LuInO3 (R-3c, no. 167) by r2SCAN meta-GGA => hole conductivity effective mass (directional harmonic mean) 0.843 m₀
Li3VO4 (Pmn21), +0.8% uniaxial strain along [010] by r2SCANh => theoretical E_g (direct) 5.251 eV; vs experiment: unstrained Li3VO4 (Pmn21): optical gap 3.87 eV (single crystal, UV-visible transmission edge)
TaVO5 (I4mm, no. 107) by DFT (PBEsol) => theoretical E_g (direct) 0.150 eV
PdRuFe4 (Cmme, no. 67) by r2SCAN meta-GGA => theoretical band gap 0.00 eV
aluminium phosphide (P-6m2, no. 187) by DFT-LDA => ΔH_f -0.18 eV atom⁻¹; vs experiment: AlP (F-43m): formation enthalpy -39.8 kcal/mol, or -0.863 eV/atom (298 K)
MoSeTe, sheet by DFT (PBE) (remark: doubtful) => electronic density of states near the Fermi level (within about 0.2 eV) 0.197 states/eV per atom
lonsdaleite (C) (P63/mmc), at 6 GPa by PBEsol+D3 => hole conductivity effective mass (directional harmonic mean) 0.453 m₀; vs experiment: C (diamond, Fd-3m) at ambient pressure: hole mass 0.75 m_e (Hall effective mass)
MoW2 (P-3m1) by DFT (PBEsol) => theoretical band gap 0.00 eV
indium monosulfide (P-6m2, no. 187) by PBE+D3(BJ) => lowest zone-center optical phonon frequency (negative if imaginary) 21.78 1/cm
Nb8CN7 (C2/m, no. 12), +0.5% uniaxial deformation along [100] by r2SCAN meta-GGA => mean atomic volume 10.7 Å^3/atom
Nb2W2CN3 (Cmmm, no. 65) by PET-MAD-S 1.6 (machine-learned potential) => lowest zone-center optical phonon frequency (negative if imaginary) -96.39 1/cm
In2SiGeO7 (Cm, no. 8), +0.8% uniaxial deformation along [001] by DFT (PBEsol) => a-axis lattice constant 6.585 angstrom, unit cell dimension b 8.742 angstrom, lattice parameter c 4.887 angstrom, ρ_calc 5.339 g/cm³, average nearest-neighbor distance 1.765 angstrom, shortest O nearest-neighbour distance 1.613 angstrom
molybdenum disulphide, sheet, in-plane uniaxial ε = +1.6%, ⊥ shortest lattice translation by DFT-LDA => energy relative to the unstrained structure 3.067 meV per atom, in-plane uniaxial stress (+ tensile, − compressive) 2.121 N/m
platinum(IV) sulfide (P-3m1, no. 164), +1.6% uniaxial deformation along [1-100] by DFT-LDA (remark: without LO-TO splitting) => maximum zone-center phonon frequency (no LO-TO splitting) 336 1/cm; vs experiment: PtS2 (P-3m1): highest zone-centre phonon 343 cm⁻¹ (film, Raman)
Si3C2Ge (Cm, no. 8), (001) in-plane biaxial strain of -0.8% by DFT (PBEsol) (remark: doubtful) => energy relative to the unstrained structure 1.546 meV per atom
CsTlF3 (Fm-3m, no. 225) by DFT-LDA => mean atomic volume 20.3 Å^3/atom